Calculated properties

Calculations on RuCo3Si4 (R3) (-1% (0001) biaxial strain) with DFT (LDA) yield a density of states within about 0.2 eV of the Fermi energy of 0.689 states/eV per atom, a spin polarisation of the electronic states near the Fermi level of -12.68 % and a max. atomic spin moment m_s of 0.130 μB.

Calculations on HfN (F-43m) with vdW-DF-cx (remark: doubtful) yield an avg. Fermi velocity v_F of 7.454 10⁵ m/s.

With DFT (LDA), we obtain for wurtzite AlN (P63mc) a θ_D from elastic constants of 928.1 K. Experiment gives it a Debye temperature of 1150 K (wurtzite).

With PET-MAD-S 1.6 (machine-learned potential), we obtain for ordered Zn0.5Hg0.5S (P4/mmm) (remark: without LO-TO splitting) a highest Γ-point phonon frequency of 302 cm^-1.

With PBE+D3(BJ), we obtain for Ga3P2As (P3m1) ([11-20]–[0001] shear strain: +1.5%) a direction-averaged hole mass m_h (harmonic mean) of 0.176 m₀.

With rVV10, we obtain for Ge2Sc2Te5 (P-3m1) a volume per atom of 29.8 Å³/atom.

With MACE-MPA-0 (machine-learned potential), we obtain for CaHfPd4P4 (C2/m) (under uniaxial strain of +2% in the [010] direction, other dimensions fixed) an energy difference ΔE with respect to the unstrained lattice of 2.964 meV per atom and a uniaxial stress (tension positive) of 2.889 GPa.

With DFT-PBEsol, we obtain for NbP (I4_1md) (+1.5% (100) biaxial strain) a length of lattice vector c of 11.45 Å, a calculated density of 6.513 g/cc, a ⟨d_NN⟩ of 2.530 Å, a shortest Nb–X distance (X in the first shell) of 2.526 Å, a longest Nb bond length in the first coordination shell of 2.540 Å and an ε_⊥ (normal to the (100) plane) of -1.320 %. In experiments on unstrained NbP (non-centrosymmetric tetragonal, I41md), a = 3.335, c = 11.379 Å (300 K, powder XRD). In experiments on unstrained NbP (tetragonal, I41md), the density is 6.5 g/cm³ (298 K).

Calculations on YNi2Si2 (I4/mmm) (+0.75% (001) biaxial strain) with DFT-PBEsol yield a unit-cell parameter a of 3.954 Å, a length of lattice vector c of 9.388 Å, a calculated density of 5.938 g/cc, a ⟨d_NN⟩ of 2.436 Å, a shortest Si–X distance (X in the first shell) of 2.284 Å and a longest Si bond length in the first coordination shell of 2.408 Å. In experiments on unstrained YNi2Si2 (I4/mmm), a = 3.959, c = 9.55 Å (diffraction).

With MACE-MPA-0 (machine-learned potential), we obtain for Mg6S3SeTe2 (Pmm2) (remark: without LO-TO splitting) a highest Γ-point phonon frequency of 341 cm^-1.

With SevenNet-0 (machine-learned potential), we obtain for AgLiTa2O6 (Cmmm) a lowest q = 0 optical phonon frequency ν_opt (minus sign if imaginary) of -224.1 cm^-1.

With DFT-PBEsol, we obtain for ZnNiB (Pmn2_1) a density of states within about 0.2 eV of the Fermi energy of 0.339 states/eV per atom.